Computed values

1. rhombohedral SrPdH6 (R-3m, no. 166): r²SCAN volumetric mass density 4.006 g/cc, average nearest-neighbor distance 1.750 angstrom, cell length a 4.827 angstrom, cell parameter along the c axis 12.33 angstrom, average of the 6 shortest interatomic distances from the Pd site 1.618 angstrom
2. monoclinic YAgSe2 (C2/m, no. 12), -0.5% biaxial strain parallel to (010): r²SCAN volume 26.1 Å³/atom
3. Ag4CuAu3Sb4 (I-42m): r²SCAN lowest zone-centre optic mode frequency (negative when imaginary) 18.87 cm⁻¹
4. scheelite-type BaMoO4 (I41/a): WC enthalpy of formation -2.68 eV per atom; vs expt.: formation enthalpy = -1550 kJ/mol (scheelite, tetragonal, powder, 298.15 K, solution calorimetry)
5. trigonal YGaSe3 (P3m1, no. 156): MACE-MPA-0+D3(BJ) (machine-learned potential) (remark: without LO-TO splitting) highest Γ-point phonon frequency 281 cm⁻¹
6. orthorhombic PbTi2O5 (Pmmn, no. 59): PET-MAD-S 1.6 (machine-learned potential) (remark: without LO-TO splitting) highest Γ-point phonon frequency 859 cm⁻¹
7. tetragonal Ge2C (I-4m2, no. 119): WC volume 15.1 Å³/atom
8. ZrNbVN3 (P-3m1): vdW-DF theoretical energy gap 0.00 eV
9. trigonal W3MoS5Se3 (P3m1, no. 156), +1.6% [11-20] uniaxial strain: r²SCAN+D3(BJ) avg. transverse strain εT -0.298 %
10. tetragonal Hf2ZrTa3Cu2 (I4mm, no. 107): r²SCAN+SOC enthalpy of formation 0.11 eV per atom
11. monoclinic TiPt2Ge3 (Pm, no. 6): PET-OMat-S (machine-learned potential) (remark: without LO-TO splitting) highest Γ-point phonon frequency 299 cm⁻¹
12. hexagonal KHI2 (P63/mmc, no. 194): rMGGAC CBM effective mass 1.34 m0
13. orthorhombic Ga (Cmcm, no. 63), under 6 GPa: GGA-PBEsol cell length a 2.673 angstrom, cell parameter along the c axis 3.187 angstrom, volumetric mass density 6.899 g/cc, average nearest-neighbor distance 2.633 angstrom, distance from gallium to the closest atom in its first coordination shell 2.633 angstrom, longest Ga bond length in the first coordination shell 2.779 angstrom; vs expt.: Ga (Cmcm): a = 2.9, b = 8.13, c = 3.17 Å (257 K, diffraction, on the paper's own axes); Ga (orthorhombic, Cmce) at ambient pressure: density = 5.904 g/cm³ (302.8 K, solid)
14. trigonal Hf2PtS6 (P-3m1, no. 164), +2% [11-20] uniaxial strain: r²SCAN+D3(BJ) volume 21.3 Å³/atom
15. rhombohedral HfSe2 (R-3m, no. 166): PET-OMAD-S+D3(BJ) (machine-learned potential) volume 23.1 Å³/atom
16. delafossite AgAlO2 (R-3m, no. 166), +2.4% biaxial strain parallel to (10-10), zero out-of-plane strain: r²SCAN+D4 static dielectric constant κ 10.4
17. CsAcTeSe (R3m), -0.5% uniaxial strain along [11-20]: r²SCAN avg. transverse strain εT 0.135 %
18. Cs2Pb2I2Cl3Br (Amm2): DFT-LDA (remark: without LO-TO splitting) highest Γ-point phonon frequency 226 cm⁻¹
19. orthorhombic In3AlAs2P2 (Pmm2, no. 25): PET-OMAD-S (machine-learned potential) Γ-point frequency of the computational cell's topmost phonon branch 390.4 cm⁻¹, E_mix (ref. In3AlP4 and In3AlAs4, both Pmm2) 2.990 meV per atom
20. trigonal Ba3GeSn2O9 (P-3m1, no. 164): HSE enthalpy of formation -2.22 eV per atom
21. rhombohedral CsLuSTe (R3m, no. 160): r²SCANh theoretical energy gap 1.95 eV
22. rhombohedral TiBr2 (R3m, no. 160), fixed TiCl2 cell: r²SCAN+D3(BJ) lowest zone-centre optic mode frequency (negative when imaginary) 145.6 cm⁻¹
23. BaBTe3 (P1): mBEEF harmonic mean of the directional hole effective masses 1.376 m0
24. La2CuAl7 (P4mm): GGA-PBEsol (remark: doubtful: the average over energy may be far from the value at the Fermi level itself, and can even change the other way) density of states within about 0.2 eV of the Fermi energy 0.392 states/eV per atom